Simulation summary

| Crystal | Symmetry | System | Method | Remark | Maximum zone-center phonon frequency (no LO-TO splitting) [cm^-1] | measured |
|---|---|---|---|---|---|---|
| HfAuAl | #216 | - | DFT-PBEsol | without LO-TO splitting | 262 | - |
| B3 magnesium monosulfide | - | - | DFT (r2SCAN) | without LO-TO splitting | 336 | MgS (Fm-3m): highest zone-centre phonon 240 cm⁻¹ (infrared spectroscopy) |
| NbCuNi<sub>6</sub> | #65 | under biaxial strain of -3% in the (001) plane | PET-OMAD-S (machine-learned potential) | without LO-TO splitting | 310 | - |
| CoAl<sub>3</sub> | #123 | - | DFT-PBEsol | without LO-TO splitting | 318 | - |
| CdHg2ZnTe4 | P-4m2 | +2% biaxial strain in the (110) plane | GAM | doubtful: differences from other cells or methods may come from unequal k-meshes, smearings or other settings; without LO-TO splitting | 146 | - |
| GeSbTe3 | R-3 | - | DFT (LDA) | without LO-TO splitting | 285 | - |
| Lu<sub>2</sub>NbBiO<sub>8</sub> | #5 | - | DFT (r2SCAN) | without LO-TO splitting | 778 | - |
| K<sub>6</sub>O<sub>2</sub>S | #162 | - | SG4 | without LO-TO splitting | 286 | - |
| ZnIn<sub>3</sub>PTe<sub>4</sub> | #1 | - | DFT (r2SCAN) | without LO-TO splitting | 316 | - |
| AuPd<sub>2</sub>Sn | #156 | - | PET-OMat-S (machine-learned potential) | without LO-TO splitting | 191 | - |
| VNi | P21/m | -0.8% uniaxial strain along [010] | MEAM (force field) | without LO-TO splitting | 352 | - |
| Cu2SiO4 | I-42d | +1.6% biaxial strain in the (001) plane | DFT (r2SCAN) | without LO-TO splitting | 903 | - |